Computed values

- Co$_3$Ta (space group Pm$\bar{3}$m), using the TaRu$_3$ cell parameters: PW91 bulk modulus B$_0$ 83 GPa
- Co$_2$RhTa (space group P4/mmm), +1.5% (100) biaxial strain, out-of-plane dimension fixed: r2SCAN+rVV10 calculated bandgap 0.00 eV
- CdMgO$_8$Zn$_6$ (space group Cm), ε$_{biax}$ = +1% in the (001) plane: DFT-PBEsol longest Cd bond length in the first coordination shell 2.171 Å, out-of-plane strain normal to (001) -1.162 %
- HfO$_8$TiZr$_2$ (space group C222), +1.6% uniaxial deformation along [001], cell otherwise fixed: DFT-PBE calculated bandgap 2.95 eV
- GeSe$_6$Sn$_2$ (space group C2/m), ε$_{biax}$ = +1.2% in the (001) plane: CHGNet 0.3.0+D3(BJ) (machine-learned potential) E$_{strain}$ 0.869 meV atom⁻¹, average in-plane stress (σ$_{xx}$ + σ$_{yy}$)/2 (tensile > 0) 0.498 GPa
- Al$_2$GaInO$_6$ (space group R3), ε$_{biax}$ = -1.2% in the (10$\bar{1}$0) plane: DFT (LDA) (remark: doubtful) hole effective mass (harmonic mean over directions) 1.687 m₀
- TiWCP (space group R3m): DFT-r2SCAN volume 12.7 Å3/atom
- CdZnO2 (space group P-4m2), -1% biaxial strain in the (100) plane: DFT-PBEsol volume 13.7 Å3/atom
- BaHgPb (space group C2/m), ε$_{biax}$ = +4.5% in the (001) plane: DFT-PBE volume 37.2 Å3/atom
- WMoCuAl5 (space group P4/mmm), +0.8% biaxial strain in the (001) plane: DFT (LDA) E$_{strain}$ 2.237 meV atom⁻¹, average in-plane stress (σ$_{xx}$ + σ$_{yy}$)/2 (tensile > 0) 3.073 GPa
- In4Ga3AlN8 (space group P-4): PBE0@PBE calculated bandgap 2.02 eV
- zinc blende InN: rev-vdW-DF2 volume 16.2 Å3/atom; vs experiment: InN (P63mc): volume 15.39 Å³/atom (diffraction)
- Ta2O5 (space group Pmm2), +3% uniaxial strain along [010]: DFT-PBEsol longest O bond length in the first coordination shell 2.130 Å, average Poisson strain -0.564 %
- MnO$_6$ScSr$_3$ (space group C2/c): PBE+U maximum site-projected spin moment 3.800 Bohr magnetons
- CsCl-type AuCs (space group Pm$\bar{3}$m): DFT-PBE relative permittivity ε$_r$ (electronic contribution, averaged over directions) 4.974
- B4 MgSe: DFT-PBEsol ρ$_{calc}$ 3.280 g/cm³, mean nearest-neighbor separation 2.569 Å, a 4.220 Å, unit-cell parameter c 6.782 Å, average Mg-site bond length (4 nearest neighbors) 2.571 Å; vs experiment: a = 4.145, c = 6.723 Å (hexagonal); MgSe (rock salt, Fm-3m): density 4.21 g/cm³
- PdPtSi$_2$ (space group Pmn2$_1$), uniaxial strain ε = +2% along [010]: revTPSS near-Fermi-level density of states (DOS, window half-width ≈ 0.2 eV) 0.243 states/eV per atom
- AlCu$_2$InO$_4$ (space group P$\bar{3}$m1): DFT-PBE (remark: doubtful: it includes the strain energy of another functional's geometry) formation energy -1.46 eV/atom
- BiLiO$_6$Sn$_2$ (space group R3): SevenNet-0 (machine-learned potential) frequency of the lowest Γ-point optical mode (negative values denote imaginary frequencies) 116.1 1/cm
- Al$_3$CoNiRu (space group P4mm), using the RuIrNiAl$_3$ cell parameters: SCAN calculated bandgap 0.00 eV
- ScGa3B3 (space group R3m), on the lattice of GdGa3B3: DFT-PBEsol mean nearest-neighbor separation 1.927 Å, average Sc-site bond length (3 nearest neighbors) 2.428 Å
- MnFeCo2Pt2Ni2 (space group P4/mmm): DFT-r2SCAN near-Fermi-level density of states (DOS, window half-width ≈ 0.4 eV) 0.716 states/eV per atom, degree of spin polarisation around E$_F$ -50.41 %, maximum site-projected spin moment 3.666 Bohr magnetons
- HgSbSe$_2$ (space group P3m1): PBE+rVV10L near-Fermi-level density of states (DOS, window half-width ≈ 0.2 eV) 0.632 states/eV per atom, Fermi-surface average of v$_F$ 2.577 10⁵ m/s
- cubic perovskite O$_3$PbV, antiferromagnetic order between adjacent (001) planes: DFT-r2SCAN net magnetization 0.00 Bohr magnetons per atom